Computed values

Experiment gives Na2PtC2 (P-3m1) a = 4.503, c = 5.205 Å (powder). When Na2PtC2 (space group P-3m1) is calculated with DFT-PBEsol, the mass density is 4.848 g/cm³, the average nearest-neighbour interatomic distance is 1.962 Å, the lattice parameter a is 4.504 Å, the c-axis lattice parameter is 5.170 Å and the avg. NN distance at the Na site (3 neighbors) is 2.657 Å.
Experimentally, SiC (α (hexagonal), P63mc) has a density of 3.21 g/cm³. When SiC (space group Iba2) is calculated with DFT-r2SCAN, the mass density is 3.309 g/cm³, the average nearest-neighbour interatomic distance is 1.758 Å, the lattice parameter a is 5.402 Å, the length of lattice vector b is 5.520 Å, the c-axis lattice parameter is 5.398 Å and the avg. NN distance at the C site (4 neighbors) is 1.863 Å.